First-principles data

Task: estimate the r²SCAN result for orthorhombic La2Pt4Al3 in #64.
Answer: compression modulus 124 GPa

Q: What does r²SCAN give for monoclinic La2N2S in #15?
A: The compression modulus is 91 GPa.

Q: What does r²SCAN give for orthorhombic AgMg2GaTe4 in #31?
A: The compression modulus is 41 GPa.

Task: estimate the r2SCAN+rVV10 result for monoclinic NdSe2 in #14.
Answer: compression modulus 74 GPa

Q: What does r²SCAN give for YFe4P2 in P42/mnm?
A: The compression modulus is 143 GPa.

Q: What does r²SCAN give for Th3Mn2Ge7 in Cmmm?
A: The compression modulus is 98 GPa.

Task: estimate the r²SCAN result for CaTaO2N in Pmc21.
Answer: compression modulus 169 GPa

Q: What does r2SCAN+U+rVV10 give for BaMnTeO6 in P312?
A: The compression modulus is 107 GPa.

Task: estimate the r²SCAN result for tetragonal Rb2SeCl4 in #139.
Answer: compression modulus 12 GPa

Task: estimate the r²SCAN result for β-MnB.
Answer: compression modulus 272 GPa

Task: estimate the r2SCAN+rVV10 result for monoclinic MnPt2Se6 in #12.
Answer: compression modulus 43 GPa

Q: What does r2SCAN+rVV10 give for orthorhombic Mo7ReS16 in #38?
A: The compression modulus is 55 GPa.

Q: What does r²SCAN give for monoclinic Cd15PdO8Te8 in #5?
A: The compression modulus is 65 GPa.

Q: What does r²SCAN give for Zr2VAl3 in P63/mmc?
A: The compression modulus is 119 GPa.

Task: estimate the r²SCAN result for Cu12Ga3Ge in P4/mmm.
Answer: compression modulus 147 GPa

Q: What does r²SCAN give for tetragonal CaPtIn5 in #123?
A: The compression modulus is 62 GPa.

Q: What does r²SCAN give for monoclinic BaMg9In3 in #12?
A: The compression modulus is 39 GPa.

Task: estimate the r²SCAN result for rhombohedral Rh3S8 in #148.
Answer: compression modulus 108 GPa

Q: What does r2SCAN+U give for triclinic Fe4(P4O13)(PO4)(P2O7) in #2?
A: The compression modulus is 85 GPa.

Task: estimate the r²SCAN result for orthorhombic Cu2SnSe2S in #36.
Answer: compression modulus 65 GPa

Q: What does r2SCAN+rVV10 give for monoclinic BiAl(BO3)2 in #5?
A: The compression modulus is 33 GPa.

Task: estimate the r2SCAN+D4 result for Li2TeCl6 in P-31m.
Answer: compression modulus 15 GPa

In the lab, HfB2 (P6/mmm) shows a bulk modulus of 282 GPa (powder, radial X-ray diffraction under pressure).
Q: What does r²SCAN give for AlB2-type HfB2 in P6/mmm?
A: The compression modulus is 257 GPa.

Task: estimate the r2SCAN+rVV10 result for tetragonal Ca8Bi5As in #82.
Answer: compression modulus 40 GPa